DFT results

r²SCAN+rVV10 gives spinel CdIn2Se4 (Fd-3m) (temperature: 300) a LTC in the direction of easiest heat flow at 300 K from the phonon Boltzmann equation at the r2SCAN level of 2.84 W/(m K), an isotopically pure average lattice thermal conductivity at 300 K (r2SCAN, BTE) of 2.85 W/(m K), a Γ_4ph/Γ_total of heat-carrying phonons at 300 K (r2SCAN, BTE) of 9.9 %, a phonon mean free path at 50% cumulative lattice thermal conductivity at 300 K (BTE, r2SCAN) of 81.1 nm, a r2SCAN phonon thermal conductivity in the a direction at 300 K from Boltzmann transport theory of 2.84 W/(m K) and a lattice thermal conductivity along the b axis at 300 K (BTE, r2SCAN) of 2.84 W/(m K).

DFT-r2SCAN gives Lu2O3 (R-3c) (temperature: 300) a LTC in the direction of easiest heat flow at 300 K from the phonon Boltzmann equation at the r2SCAN level of 15.82 W/(m K), an isotopically pure average lattice thermal conductivity at 300 K (r2SCAN, BTE) of 15.63 W/(m K), a Γ_4ph/Γ_total of heat-carrying phonons at 300 K (r2SCAN, BTE) of 4.0 %, a phonon mean free path at 50% cumulative lattice thermal conductivity at 300 K (BTE, r2SCAN) of 160.4 nm, a r2SCAN phonon thermal conductivity in the a direction at 300 K from Boltzmann transport theory of 15.82 W/(m K) and a lattice thermal conductivity along the b axis at 300 K (BTE, r2SCAN) of 15.82 W/(m K). Experimentally, Lu2O3 (bixbyite, Ia-3) has a thermal conductivity of 12.2 W/(m K) (298 K, undoped).

DFT-r2SCAN predicts that ZnGa2GeN4 (I-42m) (temperature: 300) has a LTC in the direction of easiest heat flow at 300 K from the phonon Boltzmann equation at the r2SCAN level of 91.82 W/(m K), an isotopically pure average lattice thermal conductivity at 300 K (r2SCAN, BTE) of 98.00 W/(m K), a Γ_4ph/Γ_total of heat-carrying phonons at 300 K (r2SCAN, BTE) of 3.4 %, a phonon mean free path at 50% cumulative lattice thermal conductivity at 300 K (BTE, r2SCAN) of 354.8 nm, a r2SCAN phonon thermal conductivity in the a direction at 300 K from Boltzmann transport theory of 86.90 W/(m K) and a lattice thermal conductivity along the b axis at 300 K (BTE, r2SCAN) of 86.90 W/(m K).

r²SCAN+rVV10 gives As2Te2Se (P21) (temperature: 300) a LTC in the direction of easiest heat flow at 300 K from the phonon Boltzmann equation at the r2SCAN level of 0.87 W/(m K), an isotopically pure average lattice thermal conductivity at 300 K (r2SCAN, BTE) of 0.64 W/(m K), a Γ_4ph/Γ_total of heat-carrying phonons at 300 K (r2SCAN, BTE) of 9.2 %, a phonon mean free path at 50% cumulative lattice thermal conductivity at 300 K (BTE, r2SCAN) of 29.0 nm, a r2SCAN phonon thermal conductivity in the a direction at 300 K from Boltzmann transport theory of 0.45 W/(m K) and a lattice thermal conductivity along the b axis at 300 K (BTE, r2SCAN) of 0.62 W/(m K).

r²SCAN+rVV10 predicts that wurtzite BeTe (P63mc) (temperature: 300) has a LTC in the direction of easiest heat flow at 300 K from the phonon Boltzmann equation at the r2SCAN level of 66.02 W/(m K), an isotopically pure average lattice thermal conductivity at 300 K (r2SCAN, BTE) of 127.68 W/(m K), a Γ_4ph/Γ_total of heat-carrying phonons at 300 K (r2SCAN, BTE) of 10.9 %, a phonon mean free path at 50% cumulative lattice thermal conductivity at 300 K (BTE, r2SCAN) of 144.1 nm, a r2SCAN phonon thermal conductivity in the a direction at 300 K from Boltzmann transport theory of 66.02 W/(m K) and a lattice thermal conductivity along the b axis at 300 K (BTE, r2SCAN) of 66.02 W/(m K).

r²SCAN+rVV10 gives wurtzite-kesterite Ag2ZnSnS4 (temperature: 300) a LTC in the direction of easiest heat flow at 300 K from the phonon Boltzmann equation at the r2SCAN level of 0.69 W/(m K), an isotopically pure average lattice thermal conductivity at 300 K (r2SCAN, BTE) of 0.65 W/(m K), a r2SCAN+rVV10 four-phonon scattering fraction for heat-carrying modes at 300 K of 29 %, a phonon mean free path at 50% cumulative lattice thermal conductivity at 300 K (BTE, r2SCAN) of 13.1 nm, a r2SCAN phonon thermal conductivity in the a direction at 300 K from Boltzmann transport theory of 0.63 W/(m K) and a lattice thermal conductivity along the b axis at 300 K (BTE, r2SCAN) of 0.62 W/(m K).

DFT-r2SCAN gives La2O2Te (I4/mmm) (temperature: 300) a LTC in the direction of easiest heat flow at 300 K from the phonon Boltzmann equation at the r2SCAN level of 9.59 W/(m K), an isotopically pure average lattice thermal conductivity at 300 K (r2SCAN, BTE) of 7.83 W/(m K), a Γ_4ph/Γ_total of heat-carrying phonons at 300 K (r2SCAN, BTE) of 13.6 %, a phonon mean free path at 50% cumulative lattice thermal conductivity at 300 K (BTE, r2SCAN) of 25.5 nm, a r2SCAN phonon thermal conductivity in the a direction at 300 K from Boltzmann transport theory of 9.59 W/(m K) and a lattice thermal conductivity along the b axis at 300 K (BTE, r2SCAN) of 9.59 W/(m K).

r²SCAN+rVV10 predicts that Ge2As3P (Cm) (temperature: 300) has a LTC in the direction of easiest heat flow at 300 K from the phonon Boltzmann equation at the r2SCAN level of 18.21 W/(m K), an isotopically pure average lattice thermal conductivity at 300 K (r2SCAN, BTE) of 13.15 W/(m K), a Γ_4ph/Γ_total of heat-carrying phonons at 300 K (r2SCAN, BTE) of 6.8 %, a phonon mean free path at 50% cumulative lattice thermal conductivity at 300 K (BTE, r2SCAN) of 212.3 nm, a r2SCAN phonon thermal conductivity in the a direction at 300 K from Boltzmann transport theory of 18.21 W/(m K) and a lattice thermal conductivity along the b axis at 300 K (BTE, r2SCAN) of 16.81 W/(m K).

r²SCAN+rVV10 predicts that Pt(SO4)2 (C2/m) has a LTC in the direction of easiest heat flow at 300 K from the phonon Boltzmann equation at the r2SCAN level of 13.28 W/(m K).

r²SCAN+rVV10 gives 2H-WS2 (P63/mmc) (temperature: 300) a LTC in the direction of easiest heat flow at 300 K from the phonon Boltzmann equation at the r2SCAN level of 194.21 W/(m K), an isotopically pure average lattice thermal conductivity at 300 K (r2SCAN, BTE) of 172.97 W/(m K), a Γ_4ph/Γ_total of heat-carrying phonons at 300 K (r2SCAN, BTE) of 5.5 %, a phonon mean free path at 50% cumulative lattice thermal conductivity at 300 K (BTE, r2SCAN) of 350.8 nm, a r2SCAN phonon thermal conductivity in the a direction at 300 K from Boltzmann transport theory of 194.21 W/(m K) and a lattice thermal conductivity along the b axis at 300 K (BTE, r2SCAN) of 194.21 W/(m K). Experimentally, it has a thermal conductivity of 124 W/(m K) (in the basal plane, 295 K).

DFT-r2SCAN gives Mg3ZnS4 (P-43m) (temperature: 300) a LTC in the direction of easiest heat flow at 300 K from the phonon Boltzmann equation at the r2SCAN level of 17.63 W/(m K), an isotopically pure average lattice thermal conductivity at 300 K (r2SCAN, BTE) of 18.55 W/(m K), a Γ_4ph/Γ_total of heat-carrying phonons at 300 K (r2SCAN, BTE) of 8.9 %, a phonon mean free path at 50% cumulative lattice thermal conductivity at 300 K (BTE, r2SCAN) of 69.1 nm, a r2SCAN phonon thermal conductivity in the a direction at 300 K from Boltzmann transport theory of 17.63 W/(m K) and a lattice thermal conductivity along the b axis at 300 K (BTE, r2SCAN) of 17.63 W/(m K).

DFT-r2SCAN gives BeWO4 (I41/amd) (temperature: 300, grain: 20) a LTC in the direction of easiest heat flow at 300 K from the phonon Boltzmann equation at the r2SCAN level of 23.97 W/(m K), an isotopically pure average lattice thermal conductivity at 300 K (r2SCAN, BTE) of 22.83 W/(m K), a Γ_4ph/Γ_total of heat-carrying phonons at 300 K (r2SCAN, BTE) of 2.5 %, a phonon mean free path at 50% cumulative lattice thermal conductivity at 300 K (BTE, r2SCAN) of 87.5 nm, a r2SCAN phonon thermal conductivity in the a direction at 300 K from Boltzmann transport theory of 23.97 W/(m K) and a lattice thermal conductivity along the b axis at 300 K (BTE, r2SCAN) of 23.97 W/(m K).

DFT-r2SCAN predicts that LaSbSiO6 (P312) (temperature: 300) has a LTC in the direction of easiest heat flow at 300 K from the phonon Boltzmann equation at the r2SCAN level of 9.66 W/(m K), an isotopically pure average lattice thermal conductivity at 300 K (r2SCAN, BTE) of 9.00 W/(m K), a Γ_4ph/Γ_total of heat-carrying phonons at 300 K (r2SCAN, BTE) of 3.8 %, a phonon mean free path at 50% cumulative lattice thermal conductivity at 300 K (BTE, r2SCAN) of 30.4 nm, a r2SCAN phonon thermal conductivity in the a direction at 300 K from Boltzmann transport theory of 9.66 W/(m K) and a lattice thermal conductivity along the b axis at 300 K (BTE, r2SCAN) of 9.66 W/(m K).

DFT-r2SCAN gives bromellite (BeO) (temperature: 300) a LTC in the direction of easiest heat flow at 300 K from the phonon Boltzmann equation at the r2SCAN level of 383.02 W/(m K), an isotopically pure average lattice thermal conductivity at 300 K (r2SCAN, BTE) of 387.07 W/(m K), a Γ_4ph/Γ_total of heat-carrying phonons at 300 K (r2SCAN, BTE) of 5.1 %, a phonon mean free path at 50% cumulative lattice thermal conductivity at 300 K (BTE, r2SCAN) of 103.1 nm, a r2SCAN phonon thermal conductivity in the a direction at 300 K from Boltzmann transport theory of 383.02 W/(m K) and a lattice thermal conductivity along the b axis at 300 K (BTE, r2SCAN) of 383.02 W/(m K). In experiments on BeO (P63mc), the thermal conductivity is 370 W/(m K) (bromellite, in the basal plane).

DFT-r2SCAN gives YGeAsO6 (P-31c) a LTC in the direction of easiest heat flow at 300 K from the phonon Boltzmann equation at the r2SCAN level of 16.59 W/(m K).

DFT-r2SCAN predicts that Be2Si2As3P (C2) has a LTC in the direction of easiest heat flow at 300 K from the phonon Boltzmann equation at the r2SCAN level of 93.11 W/(m K).

DFT-r2SCAN gives GaGe8As (Imm2) (temperature: 300) a LTC in the direction of easiest heat flow at 300 K from the phonon Boltzmann equation at the r2SCAN level of 43.08 W/(m K), an isotopically pure average lattice thermal conductivity at 300 K (r2SCAN, BTE) of 43.10 W/(m K), a Γ_4ph/Γ_total of heat-carrying phonons at 300 K (r2SCAN, BTE) of 7.7 %, a phonon mean free path at 50% cumulative lattice thermal conductivity at 300 K (BTE, r2SCAN) of 301.3 nm, a r2SCAN phonon thermal conductivity in the a direction at 300 K from Boltzmann transport theory of 43.08 W/(m K) and a lattice thermal conductivity along the b axis at 300 K (BTE, r2SCAN) of 35.70 W/(m K).

DFT-r2SCAN gives ScAlF6 (R-3) (temperature: 300) a LTC in the direction of easiest heat flow at 300 K from the phonon Boltzmann equation at the r2SCAN level of 6.90 W/(m K), an isotopically pure average lattice thermal conductivity at 300 K (r2SCAN, BTE) of 5.76 W/(m K), a Γ_4ph/Γ_total of heat-carrying phonons at 300 K (r2SCAN, BTE) of 15.0 %, a phonon mean free path at 50% cumulative lattice thermal conductivity at 300 K (BTE, r2SCAN) of 6.2 nm, a r2SCAN phonon thermal conductivity in the a direction at 300 K from Boltzmann transport theory of 5.19 W/(m K) and a lattice thermal conductivity along the b axis at 300 K (BTE, r2SCAN) of 5.19 W/(m K).

DFT-r2SCAN predicts that YAgTe2 (P3m1) (temperature: 300) has a LTC in the direction of easiest heat flow at 300 K from the phonon Boltzmann equation at the r2SCAN level of 1.09 W/(m K), an isotopically pure average lattice thermal conductivity at 300 K (r2SCAN, BTE) of 0.96 W/(m K), a Γ_4ph/Γ_total of heat-carrying phonons at 300 K (r2SCAN, BTE) of 24.3 %, a phonon mean free path at 50% cumulative lattice thermal conductivity at 300 K (BTE, r2SCAN) of 32.0 nm, a r2SCAN phonon thermal conductivity in the a direction at 300 K from Boltzmann transport theory of 1.09 W/(m K) and a lattice thermal conductivity along the b axis at 300 K (BTE, r2SCAN) of 1.09 W/(m K).

r²SCAN+rVV10 gives ZrCl2 (P63/mmc) (temperature: 300) a LTC in the direction of easiest heat flow at 300 K from the phonon Boltzmann equation at the r2SCAN level of 36.16 W/(m K), an isotopically pure average lattice thermal conductivity at 300 K (r2SCAN, BTE) of 26.97 W/(m K), a Γ_4ph/Γ_total of heat-carrying phonons at 300 K (r2SCAN, BTE) of 4.0 %, a phonon mean free path at 50% cumulative lattice thermal conductivity at 300 K (BTE, r2SCAN) of 63.6 nm, a r2SCAN phonon thermal conductivity in the a direction at 300 K from Boltzmann transport theory of 36.16 W/(m K) and a lattice thermal conductivity along the b axis at 300 K (BTE, r2SCAN) of 36.16 W/(m K).

r²SCAN+rVV10 predicts that AgAuGa2Te4 (I-4) (temperature: 300) has a LTC in the direction of easiest heat flow at 300 K from the phonon Boltzmann equation at the r2SCAN level of 0.58 W/(m K), an isotopically pure average lattice thermal conductivity at 300 K (r2SCAN, BTE) of 0.56 W/(m K), a Γ_4ph/Γ_total of heat-carrying phonons at 300 K (r2SCAN, BTE) of 33.5 %, a phonon mean free path at 50% cumulative lattice thermal conductivity at 300 K (BTE, r2SCAN) of 7.2 nm, a r2SCAN phonon thermal conductivity in the a direction at 300 K from Boltzmann transport theory of 0.58 W/(m K) and a lattice thermal conductivity along the b axis at 300 K (BTE, r2SCAN) of 0.58 W/(m K).

DFT-r2SCAN predicts that TiTaIrPtGe2 (Pmm2) (temperature: 300) has a LTC in the direction of easiest heat flow at 300 K from the phonon Boltzmann equation at the r2SCAN level of 24.30 W/(m K), an isotopically pure average lattice thermal conductivity at 300 K (r2SCAN, BTE) of 23.51 W/(m K), a Γ_4ph/Γ_total of heat-carrying phonons at 300 K (r2SCAN, BTE) of 2.8 %, a phonon mean free path at 50% cumulative lattice thermal conductivity at 300 K (BTE, r2SCAN) of 107.8 nm, a r2SCAN phonon thermal conductivity in the a direction at 300 K from Boltzmann transport theory of 24.02 W/(m K) and a lattice thermal conductivity along the b axis at 300 K (BTE, r2SCAN) of 24.30 W/(m K).

r²SCAN+rVV10 predicts that Ba2Ge2Te5 (Pna21) has a LTC in the direction of easiest heat flow at 300 K from the phonon Boltzmann equation at the r2SCAN level of 0.90 W/(m K).

DFT-r2SCAN predicts that ZnAl2As2S (Cmc21) (temperature: 300) has a LTC in the direction of easiest heat flow at 300 K from the phonon Boltzmann equation at the r2SCAN level of 19.47 W/(m K), an isotopically pure average lattice thermal conductivity at 300 K (r2SCAN, BTE) of 19.02 W/(m K), a Γ_4ph/Γ_total of heat-carrying phonons at 300 K (r2SCAN, BTE) of 12.0 %, a phonon mean free path at 50% cumulative lattice thermal conductivity at 300 K (BTE, r2SCAN) of 304.0 nm, a r2SCAN phonon thermal conductivity in the a direction at 300 K from Boltzmann transport theory of 18.47 W/(m K) and a lattice thermal conductivity along the b axis at 300 K (BTE, r2SCAN) of 17.79 W/(m K).